Formula; Space group; Case; Method; Remark; Theoretical band gap [eV]; experiment
PdNiCuSi; I-4m2; keeping the PdNiCuGa lattice; r2SCAN; -; 0.00; -
bcc Ta; -; shear strain of +6.75% between the [110] and [001] directions; LAK; -; 0.00; unstrained Ta (Im-3m): band gap = 0 eV (a metal, no gap)
α-Li2O; -; -; HSE06; -; 6.66; band gap = 8.0 eV
ScFeO3; Amm2; -; PBEsol; not the ground state; 0.00; -
WTiC2; R-3m; -; HSE06; -; 0.00; -
Ti3Si4; I4/mmm; -; HSE06; -; 0.00; -
PbMnF6; R-3; -; HSE06; -; 4.03; -
Cs5F4Cl; C2/m; -; r2SCAN; -; 5.80; -